Q: What does DFT-PBEsol give for the (11-20) surface of PbSiC2 (space group R3m) (8.5 Å film)?
A: The work function φ is 4.63 eV.

Task: estimate the DFT (LDA) result for Ta2VCN2 (010) (space group Amm2) (film 13.4 angstroms in thickness).
Answer: work function φ 4.47 eV

Task: estimate the PBE+D4 result for a nanosheet of La2C2IBr (space group Cm) (2 ML) (remark: doubtful).
Answer: work function φ 4.93 eV

Q: What does DFT-PBE give for NiAs-type PtBi (11-20) (film 8.7 angstroms in thickness)?
A: The work function φ is 4.08 eV.

Q: What does DFT-PBEsol give for Nb2CN (11-20) (space group P3m1) (film 4.9 angstroms in thickness)?
A: The work function φ is 3.98 eV.

Q: What does DFT-PBE give for B1 CdO (001) (film 11.9 angstroms in thickness) (remark: doubtful)?
A: The work function φ is 4.96 eV.

Q: What does DFT-PBEsol give for omega-phase Ti (0001) (film 10.4 angstroms in thickness)?
A: The work function φ is 3.68 eV.
When Ti (P63/mmc) is measured, the work function is 4.45 eV ((0001) face).

Q: What does WC give for 4H-Ag (0001) (film 7.0 angstroms in thickness) (remark: doubtful: the k-mesh, or the interpolation on it, may be too coarse)?
A: The work function φ is 4.70 eV.
Experimentally, Ag (Fm-3m) has a work function of 4.3 eV (approximate).

Q: What does DFT-PBE give for the (110) surface of MnPtSb (space group F-43m) (6.5 Å film)?
A: The work function φ is 4.44 eV.

Q: What does DFT-PBE give for a slab cut parallel to the (100) plane of TiSi (t ≈ 10 Å, outermost Si atoms replaced with C)?
A: The work function φ is 2.73 eV.

Task: estimate the DFT-PBEsol result for the (11-20) surface of Ti2NO (space group R-3m) (7.5 Å film).
Answer: work function φ 3.16 eV

Q: What does DFT-PBE give for a slab cut parallel to the (110) plane of ZrC (t ≈ 8 Å, outermost Zr atoms replaced with Ti)?
A: The work function φ is 4.06 eV.

Q: What does optB88-vdW give for a slab cut parallel to the (0001) plane of NbSi2 (~9 Å thick)?
A: The work function φ is 4.21 eV.

Task: estimate the DFT-r2SCAN result for MnP-type CrP (001) (space group Pnma) (film 8.8 angstroms in thickness) (remark: doubtful).
Answer: work function φ 4.92 eV

Task: estimate the DFT-PBE result for Cu3Au-type ZnPt3 (111) (film 9.1 angstroms in thickness).
Answer: work function φ 5.18 eV

Q: What does RPBE give for Ni2GeSi (010) (space group Pmc21) (film 5.7 angstroms in thickness)?
A: The work function φ is 3.89 eV.

Task: estimate the rev-vdW-DF2 result for a nanosheet of Ge2C3 (space group R3m) (layer number N = 1) (remark: doubtful).
Answer: work function φ 4.57 eV

Task: estimate the DFT-PBEsol result for MgPdO2 (10-10) (space group R-3m) (film 3.5 angstroms in thickness).
Answer: work function φ 4.92 eV

Task: estimate the DFT-PBEsol result for P_S in a sheet of Al4Te2SeS (on 1 of 4 sublattice sites) (remark: doubtful).
Answer: work function φ 4.97 eV

Task: estimate the DFT-PBEsol result for hexagonal Na3Bi (0001) (space group P63/mmc) (film 14.0 angstroms in thickness).
Answer: work function φ 3.76 eV

Q: What does PBEsol+D3(BJ) give for a nanosheet of CuSnO2 (space group P4mm) (2 ML) (remark: doubtful: the k-mesh, or the interpolation on it, may be too coarse)?
A: The work function φ is 5.03 eV.

Task: estimate the DFT-PBEsol result for MnFe2 (10-10) (space group P-3m1) (film 10.2 angstroms in thickness).
Answer: work function φ 4.17 eV

Task: estimate the DFT-r2SCAN result for WMoSi4 (100) (space group C2/m) (film 15.6 angstroms in thickness).
Answer: work function φ 4.59 eV

Q: What does DFT-PBE give for HfWN2 (11-20) (space group P-6m2) (film 4.4 angstroms in thickness)?
A: The work function φ is 4.02 eV.

Task: estimate the WC result for IrCu (11-20) (space group P-6m2) (film 8.0 angstroms in thickness).
Answer: work function φ 4.66 eV

Task: estimate the DFT-PBE result for TiNbGe4 (010) (space group Amm2) (film 7.4 angstroms in thickness).
Answer: work function φ 4.47 eV

Q: What does DFT-PBE give for HfTaSi (110) (space group Fmmm) (film 6.7 angstroms in thickness)?
A: The work function φ is 3.67 eV.

Task: estimate the PBE+SOC result for HfZrC2 (110) (space group P4/mmm) (film 11.5 angstroms in thickness).
Answer: work function φ 4.02 eV

Task: estimate the DFT-PBE result for W4Mo (0001) (space group R-3m) (film 9.1 angstroms in thickness).
Answer: work function φ 4.14 eV

Task: estimate the DFT-PBEsol result for Si substituting for Sb (5-fold site) in a sheet of BiSbTe3 (1 in 6) (remark: doubtful).
Answer: work function φ 4.21 eV

Task: estimate the r2SCAN+rVV10 result for a sheet of CaSiTe3 (space group R3m) (1 layer) (remark: doubtful).
Answer: work function φ 4.89 eV

Task: estimate the AM05 result for C11b WSi2 (110) (film 6.8 angstroms in thickness).
Answer: work function φ 4.30 eV
Measurements on WSi2 (I4/mmm) find a work function of 4.62 eV.